DFT results

Crystal; Space group; System; experimental value; Method; Cell volume per atom [Å³ per atom]
F3In; R-3c; relaxed from the R32 structure; volume = 15.19 Å³/atom (diffraction); PET-MAD-S 1.6 (machine-learned potential); 14.5
COPbSn; P3m1; -; -; rev-vdW-DF2; 19.2